Simulation summary

Q: What does revTPSS give for the (11-20) surface of NaBiS2 (R-3m) (8.1 Å film) (remark: doubtful: it includes the strain energy of another functional's geometry)?
A: The surface energy per unit area is 0.40 J m⁻².

Q: What does DFT-r2SCAN give for a neutral missing C atom (v_C) (site 2 of 2) in Hf2TaC3 (Immm, #71) (30-atom cell)?
A: The avg. 1NN radial relaxation around the defect (+ outward, − inward) is 0.088 Å and the largest host-atom relaxation distance is 0.156 Å.

Task: estimate the DFT-PBEsol result for the (11-20) Co3Ge2 surface (P-6m2, #187) (5.8 Å film).
Answer: total magnetic moment per atom 0.55 Bohr magnetons per atom

Task: estimate the rVV10 result for TiVTe4 (P2/m, #10).
Answer: D(E) averaged from about 0.2 eV below to about 0.2 eV above EF 0.596 states/eV per atom, spin polarization around the Fermi energy 54.37 % and largest single-site spin moment (m_max) 1.394 Bohr magnetons

Task: estimate the PET-OMat-S (machine-learned potential) result for the (10-10) C14 ZrMn2 surface (12.6 Å film).
Answer: surface energy per unit area 2.11 J m⁻²

Q: What does DFT-r2SCAN give for the (10-10) surface of LaPd2Zn (P63/mmc) (11.4 Å film)?
A: The D(E) averaged from about 0.2 eV below to about 0.2 eV above EF is 0.455 states/eV per atom.

Q: What does DFT-r2SCAN give for a two-dimensional crystal of Hf2TiSe6 (R-3, #148) (2 layers)?
A: The E_vac − E_CBM is 5.33 eV.

Q: What does DFT (LDA) give for ordered Sn1.5Ge1.5C (R3m, #160)?
A: The average volume per atom is 20.2 Å³/atom.

Q: What does DFT-PBEsol give for ordered Ge0.5Sn2Si0.5N4 (Pm, #6)?
A: The mass density is 5.531 g/cc, the mean NN distance is 1.893 Å, the a-axis lattice constant is 8.485 Å, the b is 3.270 Å, the unit-cell edge length c is 8.527 Å and the β (conventional cell) is 119.3 °.

Q: What does DFT-PBEsol give for a B substitutional (B_C) in a sheet of C (carbon) (under +2% of biaxial strain in its plane, 3.12% B) (remark: doubtful)?
A: The work function Φ is 5.19 eV.

Q: What does MS2 give for a two-dimensional crystal of 3R-niobium(IV) selenide (R3m, #160) (2 layers)?
A: The D(E) averaged from about 0.2 eV below to about 0.2 eV above EF is 0.851 states/eV per atom.

Q: What does MACE-MPA-0 (machine-learned potential) give for spinel dimagnesium silicate?
A: The incompressibility is 161 GPa.
As measured, it has a bulk modulus of 185 GPa (ringwoodite, 298 K, adiabatic).

Q: What does DFT-PBE give for a (10-10) film of NbN (about 8 Å thick, with Ta for the outermost Nb)?
A: The D(E) averaged from about 0.2 eV below to about 0.2 eV above EF is 0.486 states/eV per atom.

Q: What does DFT-PBEsol give for a sheet of BiSb3Te4Se2?
A: The mean NN distance is 2.870 Å, the thickness t measured between outermost atomic centres is 7.535 Å, the a-axis lattice constant is 4.189 Å, the b is 7.251 Å, the average distance d_avg from Te to the 3 nearest atoms is 3.063 Å and the average distance d_avg from Se to the 3 nearest atoms is 2.815 Å.

Q: What does DFT-PBEsol give for the (11-20) Cd2Mn3Te5 surface (R3m, #160) (6.8 Å film) (remark: not the ground state)?
A: The largest single-site spin moment (m_max) is 4.239 Bohr magnetons.

Task: estimate the HSE06@PBE result for ordered MgSn0.5Si0.5N2 (Pc, #7).
Answer: calculated widest DOS gap near the Fermi level EF 3.557 eV and calculated energy of the lowest unoccupied state relative to the highest occupied state 3.557 eV

Task: estimate the SevenNet-0 (machine-learned potential) result for BaCr2As2 (I4/mmm, #139) (remark: not the ground state).
Answer: enthalpy of formation -0.53 eV atom⁻¹

Task: estimate the DFT-PBE result for the (100) Si2CGe surface (Pmn21, #31) (6.9 Å film).
Answer: mean NN distance 1.990 Å, film thickness (nucleus to nucleus) 6.317 Å and minimum atomic pair distance r_min 1.812 Å

Q: What does DFT (LDA) give for a sheet of gamma-GaSe (R3m) (2 layers)?
A: The VBM depth below vacuum is 5.58 eV.
Experimentally, GaSe (P-6m2) has an ionisation energy of 5.4 eV (ultraviolet photoemission in ultrahigh vacuum).

Q: What does WC give for the (100) C54 titanium digermanide surface (3.7 Å film)?
A: The work function Φ is 4.08 eV.

Q: What does DFT-PBEsol give for Y substituting for Ba in cubic BaF2 (Fm-3m) (1 in 8) (remark: doubtful)?
A: The net μ_spin per cell is 0.111 Bohr magnetons and the largest single-site spin moment (m_max) is 0.002 Bohr magnetons.

Task: estimate the GFN1-xTB (tight binding) result for a Ta dopant on a Mo site (Ta_Mo) in TiMoSe4 (P-6m2, #187) (1 in 4) (remark: doubtful: it relaxed to a cell whose proportions differ from the given one's by over 8%).
Answer: D(E) averaged from about 0.4 eV below to about 0.4 eV above EF 0.743 states/eV per atom

Q: What does DFT-PBE give for the (110) W2Mo surface (C2/m, #12) (9.0 Å film)?
A: The mean NN distance is 2.643 Å, the film thickness (nucleus to nucleus) is 7.695 Å and the minimum atomic pair distance r_min is 2.579 Å.

Task: estimate the HSE06@PBE result for the (111) diamond cubic elemental silicon surface (9.4 Å film, hydrogen-capped).
Answer: calculated band gap 1.73 eV
In experiments on bulk Si (cubic, Fd-3m), the band gap is 1.11 eV.

Q: What does DFT-PBE give for an I dopant on a Te site (I_Te) (next to 2 Mn and 2 Zn) in MnZn2Te3 (Cm, #8) (1 in 18)?
A: The substitutional energy is 0.74 eV.

Q: What does rigid-ion Morse (force field) give for the (001) rutile germanium oxide surface (P42/mnm, #136) (5.8 Å film)?
A: The surface energy per unit area is 1.75 J m⁻².

Q: What does LDA (VWN)+U give for CoCl2 (cobalt dichloride) (P-3m1, #164)?
A: The total magnetic moment per atom is 1.00 Bohr magnetons per atom.

Q: What does DFT-PBE give for the (11-20) VMoN2 surface (P-6m2, #187) (7.1 Å film)?
A: The D(E) averaged from about 0.2 eV below to about 0.2 eV above EF is 0.579 states/eV per atom.

Q: What does DFT-PBEsol give for a (110) film of HgMgS2 (about 11 Å thick ({100} on the underlying cubic axes), with Be for the outermost Hg)?
A: The work function Φ is 5.15 eV.

Task: estimate the DFT-PBE result for a B dopant on an Al site (B_Al) in Sc2AlN3 (Cmc21, #36) (1 in 6).
Answer: calculated widest DOS gap near the Fermi level EF 1.091 eV and calculated energy of the lowest unoccupied state relative to the highest occupied state 1.091 eV

Task: estimate the DFT-PBEsol result for the (010) ordered Ta0.5Nb0.5P surface (Pc, #7) (9.4 Å film).
Answer: surface energy per unit area 2.62 J m⁻²

Task: estimate the r²SCAN+rVV10 result for the (11-20) BaHfN2 surface (R3m, #160) (9.1 Å film).
Answer: calculated band gap 0.61 eV
Experimentally, bulk BaHfN2 (P4/nmm) has a band gap of 2.17 eV (polycrystal, optical absorption edge).